HgMgS2 (P4/mmm) / DFT-PBE / length of lattice vector a 3.836 Å / cell parameter along the c axis 5.441 Å / mass density 5.993 g/cm3 / avg. NN distance rNN 2.713 Å
HfSe2, sheet, under an in-plane biaxial strain of +1.6% / DFT-PBEsol / avg. NN distance rNN 2.667 Å / out-of-plane distance between the outermost atoms 3.086 Å / shortest Hf–neighbor distance in the first coordination shell 2.667 Å / distance from Hf to its farthest first-shell neighbor 2.667 Å
Be2MgH6 (C222) / HSE06@PBE / computed minimum direct energy gap 6.631 eV
Ta2AgLaO7 (I-4m2), ε_[110] = +2%, uniaxial / PET-MAD-S 1.6 (machine-learned potential) / average volume per atom 14.8 Å³ per atom
Ru2AsS (Pmm2), at 5 GPa / DFT (LDA) / DOS near EF (about ±0.2 eV) 0.505 states/eV per atom / Fermi velocity averaged over the Fermi surface 3.780 10⁵ m/s
SnTiCa2O6 (Pmm2) / DFT-PBEsol (remark: doubtful) / hole effective mass (harmonic mean over directions) 1.562 mₑ
NaAlTe2 (I4/mcm), +1.5% uniaxial strain along [100] / DFT-PBE / computed bandgap energy 1.26 eV
LaAgPbSb (P4/nmm) / PET-OMAD-S (machine-learned potential) (remark: without LO-TO splitting) / maximum zone-center phonon frequency (no LO-TO splitting) 132 1/cm
Zn4S2SeTe (P3m1), ordering with P3m1 symmetry, 20% of pairs unlike / HSE06@PBE / computed bandgap energy 1.08 eV
PbGeSiO6 (P2) / DFT-PBE / hole effective mass (harmonic mean over directions) 3.111 mₑ
Ti5Ge3 (P63/mcm) / DFT-r2SCAN / average volume per atom 16.0 Å³ per atom; vs expt.: volume 16.06 Å³/atom (diffraction)
Mn2SrAs2 (P-3m1) / DFT-HSE06 (remark: not the ground state) / largest atomic spin magnetic moment 4.118 μB; vs expt.: Mn2SrAs2 (trigonal CaAl2Si2-type, P-3m1): ordered moment 3.6 μB (for Mn, neutron diffraction)